First-principles data

Task: estimate the HSE06 hybrid DFT result for AlCuSi2As4 (Pc) (temperature: 300).
Answer: c-axis κl at T = 300 K obtained by solving the BTE at the HSE06 level 22.85 W m-1 K-1

Task: estimate the a learned potential, on a structure that the potential relaxed and DFT didn't result for dicesium telluride (P6_3/mmc).
Answer: volume after relaxation with a machine-learning interatomic potential instead of DFT 55.49 A^3/atom, MLIP formation energy (MLIP-relaxed structure, no DFT relaxation) -1.053 eV per atom and energy relative to competing phases from a machine-learning potential, on a geometry optimized with the potential but not with DFT 150 meV/atom
When Cs2Te (Pnma) is measured, the formation enthalpy is -363 kJ/mol (at 298.15 K, by solution calorimetry).